Simulation summary

Task: estimate the Stillinger-Weber (force field) result for Cd4SSe3 (Cm, monoclinic).
Answer: mean atomic volume 26.9 Å3/atom

Task: estimate the r²SCAN result for InBi (Fm-3m).
Answer: mean atomic volume 30.5 Å3/atom
In experiments on InBi (P4/nmm), the volume is 29.88 Å³/atom (diffraction).

Task: estimate the r²SCAN result for Cd2GeLi4PbS8 (Pm, monoclinic) (P = 0.5 GPa).
Answer: mean atomic volume 22.1 Å3/atom

Task: estimate the r²SCAN result for Al2As2BiIn (P3m1, trigonal).
Answer: mean atomic volume 27.5 Å3/atom